Computed values

DFT-r2SCAN gives stannite-type CZGeS (+1.6% uniaxial strain along [001]) (remark: without LO-TO splitting) a highest Γ-point phonon frequency of 371 cm-1.
PET-OMat-S (machine-learned potential) gives YCuOTe (P4/nmm) (at 5 GPa) (remark: without LO-TO splitting) a highest Γ-point phonon frequency of 503 cm-1.
DFT-PBEsol gives GaBNSb (P3m1) (remark: without LO-TO splitting) a highest Γ-point phonon frequency of 843 cm-1.
DFT-PBEsol predicts that ordered Cs3TeSe0.5S0.5 (P3, no. 143) (on the lattice of Fr6Te2SeS) (remark: without LO-TO splitting) has a highest Γ-point phonon frequency of 360 cm-1.
DFT-r2SCAN gives ordered AlP0.5As0.5 (R-3m, no. 166) (+0.8% biaxial strain in the (0001) plane) (remark: without LO-TO splitting) a highest Γ-point phonon frequency of 355 cm-1.
MACE-MPA-0 (machine-learned potential) predicts that AuNi3 (Pm-3m, no. 221) (on the lattice of AuCu3) (remark: without LO-TO splitting) has a highest Γ-point phonon frequency of 186 cm-1.
DFT-PBEsol predicts that La2Ag3Si (Pmm2, no. 25) (remark: without LO-TO splitting) has a highest Γ-point phonon frequency of 276 cm-1.
SevenNet-0 (machine-learned potential) predicts that Al4BSb5 (R3m, no. 160) (remark: without LO-TO splitting) has a highest Γ-point phonon frequency of 469 cm-1.
PET-OMat-S (machine-learned potential) gives BaAlSn (P-6m2) (remark: without LO-TO splitting) a highest Γ-point phonon frequency of 296 cm-1.
PET-OMat-S (machine-learned potential) gives Ni2Ga2Sn (P-3m1, no. 164) (remark: without LO-TO splitting) a highest Γ-point phonon frequency of 259 cm-1.
PET-OMat-S (machine-learned potential) predicts that Ca4NSbTe (Cmcm) (remark: without LO-TO splitting) has a highest Γ-point phonon frequency of 438 cm-1.
DFT-HSE06 gives Mg2NbCu3 (P4/mmm, no. 123) (remark: without LO-TO splitting) a highest Γ-point phonon frequency of 248 cm-1.
DFT-PBEsol gives Li2BeGeSe4 (I-4, no. 82) (remark: without LO-TO splitting) a highest Γ-point phonon frequency of 494 cm-1.
PET-OMat-S (machine-learned potential) gives La2Au (P-3m1) (on the lattice of La2Ir) (remark: without LO-TO splitting) a highest Γ-point phonon frequency of 120 cm-1.
DFT-PBEsol gives ordered Cd0.8Hg0.2Se0.2Te0.8 (I-4, no. 82) (-1.2% uniaxial strain along [110]) (remark: without LO-TO splitting) a highest Γ-point phonon frequency of 175 cm-1.
DFT-r2SCAN predicts that Ba2MgF6 (I4/mmm, no. 139) (remark: without LO-TO splitting) has a highest Γ-point phonon frequency of 553 cm-1.
DFT-r2SCAN gives SrAuP (P-6m2) (remark: without LO-TO splitting) a highest Γ-point phonon frequency of 212 cm-1.
DFT-PBEsol predicts that HfSn3O8 (P-4m2, no. 115) (remark: without LO-TO splitting) has a highest Γ-point phonon frequency of 739 cm-1.
MACE-MPA-0 (machine-learned potential) gives PbCdSn2Se4 (Pmmm, no. 47) (remark: without LO-TO splitting) a highest Γ-point phonon frequency of 142 cm-1.
PET-OMAD-S (machine-learned potential) predicts that Ag2ZnSiSSe3 (Cm) (remark: without LO-TO splitting) has a highest Γ-point phonon frequency of 457 cm-1.
In the lab, InN (F-43m) shows a highest zone-centre phonon of 457 cm⁻¹ (film, Raman scattering). vdW-DF3-opt2 gives InN (F-43m) (remark: without LO-TO splitting) a highest Γ-point phonon frequency of 444 cm-1.
optPBE-vdW gives barium diazide (BaN6) (Fddd, no. 70) (remark: without LO-TO splitting) a highest Γ-point phonon frequency of 2154 cm-1.
DFT-HSE06 predicts that RhGaS (Pmn21, no. 31) (+1% uniaxial strain along [010]) (remark: without LO-TO splitting) has a highest Γ-point phonon frequency of 419 cm-1.
Experiment gives unstrained KNbO3 (R3m) a highest zone-centre phonon of 600 cm⁻¹ (A1(TO) frequency). r2SCAN+D3(BJ)-ATM predicts that rhombohedral perovskite potassium metaniobate (+4.5% shear strain between [11-20] and [1-100]) (remark: without LO-TO splitting) has a highest Γ-point phonon frequency of 596 cm-1.